DFT results

[HSE03] Zn₄SSe₂Te [Pmm2], -2% uniaxial strain along [100]: computed min. direct gap = 1.858 eV
[LDA] Nb₃WS₄Se₄, freestanding sheet: average nearest-neighbour interatomic distance = 2.453 Å, thickness between the outermost atoms = 3.337 Å, cell parameter a = 6.620 Å, average distance from the Nb site to its 6 nearest neighbors = 2.506 Å
[PBEsol] manganese metastannate (MnSnO₃) [R3c], -4.5% biaxial strain in the (0001) plane: largest single-site spin moment (m_max) = 4.237 Bohr magnetons, strain energy per atom = 45.84 meV/atom, avg. in-plane stress (+ = tension) = -13.54 GPa
[PBEsol] stishovite (silicon dioxide): C33 = 697.2 GPa, C44 = 244.0 GPa, polycrystalline Poisson's ratio ν (Hill average) = 0.210, longitudinal acoustic velocity (polycrystalline average) = 11.59 km s⁻¹, S-wave velocity of the polycrystalline material = 7.019 km s⁻¹, elastic Debye temperature θ_D = 1160 K; vs observed: C33 = 776 GPa (stishovite (rutile structure), 298 K), C44 = 252 GPa (stishovite (rutile structure), 298 K), Poisson's ratio = 0.217 (single crystal, Hill average of measured single-crystal constants), longitudinal speed of sound = 11.92 km/s (stishovite, 300 K), transverse speed of sound = 7.16 km/s (stishovite, 300 K), Debye temperature = 1183 K (single crystal, from elastic constants, mean sound speed from measured single-crystal elastic constants)
[r2SCAN] Sc₄Ir₇Co intermetallic [C2/m]: average DOS within approximately ±0.4 eV of the Fermi level = 0.771 states/eV per atom
[vdW-DF] Ta₄Co₆RuCu intermetallic [Cm]: magnetic moment per atom = 0.2 μ_B/atom
[PBE] GaAl7N8 [P3m1], at 1.5 GPa: ΔV/V = -0.768 %
[PET-MAD-S 1.6 (machine-learned potential)] AgAl3 [Pm-3m], on the lattice of CuAl3: lowest q = 0 optical phonon frequency ν_opt (minus sign if imaginary) = 159.9 cm^-1
[PBE+U] V2TeO6 [P42/mnm]: volume per atom = 11 Å^3/atom
[PET-OMAD-S+D3(BJ) (machine-learned potential)] GeSiC₂ [R3m], at 1.5 GPa: volume per atom = 11 Å^3/atom
[PBEsol] scandium orthoaluminate (ScAlO₃) [Cm], -2.4% uniaxial strain along [100], other dimensions held: strain energy per atom = 3.929 meV/atom, σ_uniaxial (tensile > 0) = -4.836 GPa
[PBE+D3(BJ)] AlB₇P₈ [P6̄m2], at 6 GPa: volume per atom = 14 Å^3/atom